DFT results

* Cu2ScGaO4 (space group P-3m1): LDA theoretical smallest direct gap 1.538 eV
* Li2 Nb1 O6 Ta1 (space group C2/m), +2.4% axial strain along [100] at fixed cross-section: HSE06@PBE theoretical smallest direct gap 5.758 eV
* ordered Mg0.375Zn0.625O (space group Pm), Pm ordering, 46% unlike pairs: PBE0 theoretical smallest direct gap 4.074 eV
* brannerite-type thorium titanate, +1% axial strain in the [001] direction: r2SCAN theoretical smallest direct gap 3.699 eV
* ZrTiSe4, sheet, +1% biaxial strain in its plane: HSEsol theoretical smallest direct gap 0.432 eV
* Mg3B2O6 (space group Pnnm), -0.75% biaxial strain in the (010) plane: PBEsol theoretical smallest direct gap 5.669 eV
* Zn2SnGeO6 (space group R3): r2SCAN theoretical smallest direct gap 2.352 eV
* Pb2SnTiO6 (space group P4mm): GW (G0W0@PBE) theoretical smallest direct gap 3.808 eV
* ordered InTe0.25S0.75, two-dimensional crystal, biaxial in-plane strain ε = +1%: HSEsol theoretical smallest direct gap 2.606 eV
* zinc-blende hafnium monocarbide: GLLB-SC theoretical smallest direct gap 1.134 eV
* La1 Na1 O6 Zr2 (space group Imm2), biaxial ε_∥ = +1.2%, (001) plane: HSE06@PBE theoretical smallest direct gap 5.830 eV
* Pb2SSe, sheet: HSE06 theoretical smallest direct gap 1.814 eV
* silicon dioxide (space group I-4): HSE06@PBE theoretical smallest direct gap 7.436 eV; vs observed: SiO2 (P42/mnm): optical gap 8.75 eV (single crystal, 290 K, optical absorption threshold)
* CdHgZn2Te4 (space group I-4): HSE06@PBE theoretical smallest direct gap 1.348 eV
* cubic perovskite lead metastannate: GW (G0W0@PBE) theoretical smallest direct gap 3.243 eV; vs observed: PbSnO3 (Fd-3m): band gap 2.8 eV (powder, UV-vis diffuse reflectance)
* Pb4Sn2Bi2O13 (space group Imm2): PBEsol theoretical smallest direct gap 1.367 eV
* Al2 O5 Zr1 (space group Cmcm), +2.25% shear, axes [100] and [001]: PBE0@PBE theoretical smallest direct gap 7.682 eV
* scandium tantalate (space group P-4m2), at the lattice parameters of YTaO4: HSEsol theoretical smallest direct gap 4.092 eV
* hafnia (space group P4_2/nmc), biaxial ε_∥ = -1.2%, (100) plane: PBEsol theoretical smallest direct gap 4.606 eV; vs observed: unstrained HfO2 (phase not stated): smallest direct gap 5.9 eV
* ordered Mg0.25Zn0.75O (space group Pmm2): HSE06@PBE theoretical smallest direct gap 2.897 eV; vs observed: Mg0.25Zn0.75O (alloy, P63mc): band gap 3.83 eV (film, optical absorption)
* Pb4 S5 Sn1 (space group I4/mmm), P = 4 GPa: HSE06 theoretical smallest direct gap 0.237 eV
* ordered Sn0.5Ge0.5Te (space group Cm): PBE0 theoretical smallest direct gap 1.119 eV
* cadmium(II) chloride (space group R-3m): GW (G0W0@PBEsol) theoretical smallest direct gap 5.455 eV; vs observed: band gap 6.4 eV (single crystal, near-normal-incidence reflectance)
* Au1 Cu1 Hg1 I4 (space group P222), at the lattice parameters of AgCuHgI4: PBEsol theoretical smallest direct gap 0.637 eV